Calculated properties

In the lab, bulk SiO2 (amorphous, fused silica) shows a band gap of 9.0 eV (298 K). When the (110) surface of orthorhombic tridymite (SiO2) (space group C2221) (13.1 Å film) is calculated with PBE, the computed band gap is 2.0 eV. When B$_4$Sb$_3$As (space group P$\bar{4}$3m) is calculated with GLLB-SC, the computed band gap is 1.2 eV. We ran PBE on AlNaK$_2$As$_2$(010) surface (space group Ibam) (d$_{slab}$ = 15.1 Å) and found that its computed band gap is 0.8 eV. We ran PBEsol on PbSnSi$_2$O$_8$ (space group Pm) and found that its computed band gap is 0.8 eV. We ran HSE06@PBE on Bi$_2$Sb$_2$SeS$_3$Te$_2$ (space group Pm) and found that its computed band gap is 1.2 eV. In the lab, SiC (F-43m) shows a band gap of 2.3 eV (β, sphalerite, 298 K). When zinc-blende silicon carbide is calculated with rSCAN, the computed band gap is 1.7 eV. Measurements on NbC (phase not stated) find a band gap of 0 eV (a metal, no gap). We ran revPBE on niobium carbide (space group P6$_3$/mmc) and found that its computed band gap is 0.0 eV. We ran HSE06+D3(BJ) on MoHfO$_5$ (space group Pmc2$_1$) and found that its computed band gap is 1.6 eV. We ran r2SCAN on NiFeSe$_2$ (space group P$\bar{3}$m1) and found that its computed band gap is 0.0 eV. When SnSiO$_4$(100) surface (space group Pmn2$_1$) (d$_{slab}$ = 8.9 Å) is calculated with HSE06@PBE, the computed band gap is 2.2 eV. We ran HSEsol on an ultrathin sheet of BiSnSbTe$_4$ (space group R3m) (1-layer) and found that its computed band gap is 0.9 eV. Measurements on In0.5Ga0.5N (alloy, wurtzite, P63mc) find a band gap of 1.75 eV (film, 295 K, optical absorption). We ran PBE on GaInN$_2$ (space group C2/m) and found that its computed band gap is 0.4 eV. We ran PBEsol on LiNaS$_2$(010) surface (space group C2/m) (d$_{slab}$ = 9.2 Å) and found that its computed band gap is 1.3 eV. When the (110) surface of K3GaP2 (space group C2/c) (14.6 Å film) is calculated with HSE06@PBE, the computed band gap is 1.8 eV. We ran HSEsol on Hf$_2$SnZrSi$_4$O$_{16}$ (space group Immm) and found that its computed band gap is 3.8 eV. When V$_2$Te$_3$ (space group R$\bar{3}$) is calculated with LAK, the computed band gap is 0.0 eV. We ran PBEsol on the (111) surface of Cs2GeCl6 (space group Fm-3m) (5.9 Å film) and found that its computed band gap is 2.5 eV. Measurements on bulk CsI (Pm-3m) find a band gap of 6.2 eV. When CsCl-type cesium iodide(110) surface (d$_{slab}$ = 13.2 Å) is calculated with HSE06@PBE, the computed band gap is 4.2 eV. Experiment gives SnTe (ferroelectric distorted rock salt, 1 unit cell thick, Fm-3m) a band gap of 1.5 eV (few layers, film, 0.63 nm, (001) face, 4.7 K, scanning tunneling spectroscopy). We ran r2SCAN on an ultrathin sheet of tin telluride (space group R$\bar{3}$m) (1-layer) and found that its computed band gap is 0.8 eV. In experiments on bulk Cu2MgO3 (Pmmn), the band gap is 1.0 eV. We ran PBE on Cu$_2$MgO$_3$(100) surface (space group Pmmn) (d$_{slab}$ = 4.1 Å) and found that its computed band gap is 0.0 eV. When MgLi$_2$C$_2$O$_6$ (space group P$\bar{1}$) is calculated with PBEsol, the computed band gap is 4.5 eV. When BN (P-6m2) is measured, the optical gap is 5.83 eV (film, 1 layer, UV-vis absorption). We ran HSE06@PBE on a sheet of BN (space group P-6m2) (1 layer) and found that its computed band gap is 5.6 eV. When a (0001) film of GeO2 (about 10 Å thick) is calculated with LDA, the computed band gap is 3.5 eV. When B$_2$Te$_5$(100) surface (space group I4/m) (d$_{slab}$ = 3.8 Å) is calculated with HSE06 (remark: doubtful: the cell's symmetry or starting geometry may have kept it from a lower structure), the computed band gap is 0.0 eV.